First-principles data

## KTaSe3 (space group P63mc)
DFT-r2SCAN results
crystal density: 5.28 g/cm³
energy relative to competing phases: -47 meV per atom
cohesive energy E$_{c}$: 4.37 eV/atom

## Co4 Ni1 Pt1 (space group Amm2, #38)
DFT-r2SCAN results
crystal density: 11.74 g/cm³
cohesive energy E$_{c}$: 4.92 eV/atom
density of states at the Fermi energy: 0.552 per eV per atom

## Pb1 S1 (space group P2$_{1}$/m, #11)
DFT-r2SCAN results
formation enthalpy: -0.5 eV/atom
experimental value: Pb1 S1 (Fm-3m): formation enthalpy = -98 kJ/mol, or -0.508 eV per atom (give or take 0.023, at 298 K, by oxide melt solution calorimetry)

## Bi1 Sc1 Te3 (space group R3m, #160)
rev-vdW-DF2 results
formation enthalpy: -0.7 eV/atom

## Co2 Fe1 O8 Sr3 (space group Pmc2$_{1}$, #26)
r²SCAN+U results
largest atom-resolved magnetic moment: 3.66 μB
saturation magnetization: 0.00 T
ferromagnetic stabilization energy relative to the lowest competing magnetic order: -84 meV per magnetic atom

## Mg1 N2 Ti1 (space group R$\bar{3}$m, #166)
DFT-r2SCAN results
V/N: 10 Å^3/atom

## Cl1 Lu3 O4 (space group P4/mmm, #123)
DFT-HSE06 results
calculated energy band gap: 2.2 eV

## Ag3 Hf2 Ti2 (space group I4/mmm, #139)
DFT-r2SCAN results
formation enthalpy: -0.1 eV/atom

## EuRhPt (space group Imma)
DFT-r2SCAN results
largest atom-resolved magnetic moment: 6.76 μB
saturation magnetization: 1.39 T
Fermi-level spin polarization magnitude: 71 %
ferromagnetic stabilization energy relative to the lowest competing magnetic order: 34 meV per magnetic atom

## Cs1 Hg1 S3 Sb1 (space group Cmc2$_{1}$, #36)
r²SCAN+rVV10 results
formation enthalpy: -0.6 eV/atom

## Ga1 Ge2 La2 (space group P4/mbm, #127)
DFT-r2SCAN results
G-modulus: 32 GPa
tensile modulus: 81.6 GPa

## B2 Ce1 Tc1 (space group Pnma, #62)
DFT-r2SCAN results
crystal density: 8.31 g/cm³
energy relative to competing phases: 19 meV per atom
cohesive energy E$_{c}$: 6.19 eV/atom
density of states at the Fermi energy: 0.82 per eV per atom